vanadium boride (VB) (Fm3̄m) by PBE → formation energy per atom -0.43 eV per atom; vs expt.: VB (Cmcm): formation enthalpy -138.49 kJ/mol (298 K)
barium vanadium nitride (BaV₂N₄) (I4̄) by r²SCAN → formation energy per atom -1.14 eV per atom
Re2Te3S (P-1) by r²SCAN+rVV10 → formation energy per atom -0.17 eV per atom
thallium chromium selenide (TlCr₃Se₅) (C2/m) by r²SCAN → formation energy per atom -0.81 eV per atom
rock-salt CsF (Fm-3m) by HSE06 → formation energy per atom -2.70 eV per atom; vs expt.: formation enthalpy -565.3 kJ/mol (NaCl type, 298 K)
rubidium indium chromium fluoride (RbInCrF₄) (Cm) by r²SCAN+U → formation energy per atom -2.46 eV per atom
intermetallic Pt₁₃Sn₃ (Im3̄m) by PBE → formation energy per atom -0.24 eV per atom
sodium uranium antimonide (Na₃U₂Sb₃) (P6₃/mcm) by PBE → formation energy per atom -0.27 eV per atom
KMo3Te3 (P63/m) by r²SCAN → formation energy per atom -0.59 eV per atom
Rb2AuSb (Cmcm) by r²SCAN+rVV10 → formation energy per atom -0.58 eV per atom
Be₃H₄F₂ (P1) by r²SCAN → formation energy per atom -1.17 eV per atom
Zr2BeP2 (P63/mmc) by rev-vdW-DF2 → formation energy per atom -1.10 eV per atom
iron ruthenium chloride (Fe₂RuCl₆) (C2/m) by r²SCAN+rVV10 → formation energy per atom -0.98 eV per atom
yttrium iron nickel boride (Y₂Fe₅Ni₃B₂) (P6mm) by r²SCAN → formation energy per atom -0.29 eV per atom
TaVCoB5 (Cmcm) by r²SCAN → formation energy per atom -0.62 eV per atom
cesium strontium chloride (CsSrCl₃) (Im3̄) by r²SCAN → formation energy per atom -2.63 eV per atom
L12 YPd3 (Pm-3m) by PBE → formation energy per atom -0.86 eV per atom; vs expt.: formation enthalpy -316 kJ/mol (direct synthesis calorimetry)
lanthanum platinum arsenide (La₅Pt₂As) (I4/mcm) by PBE → formation energy per atom -0.94 eV per atom
PtOF₂ (C2/m) by r²SCAN+D4 → formation energy per atom -1.05 eV per atom
scandium copper beryllium phosphide (ScCuBeP₂) (P3m1) by r²SCAN → formation energy per atom -0.85 eV per atom
intermetallic RbRhHg₃ (P6₃/mmc) by r²SCAN+rVV10 → formation energy per atom -0.11 eV per atom
titanium nickel silicide (TiNiSi) (P6₃mc) by r²SCAN → formation energy per atom -0.80 eV per atom
lithium iron fluoride (Li₅Fe₃F₁₂) (P1) by r²SCAN+U → formation energy per atom -2.85 eV per atom
lithium copper boride (Li₄CuB₄) (P3̄m1) by PBE → formation energy per atom -0.10 eV per atom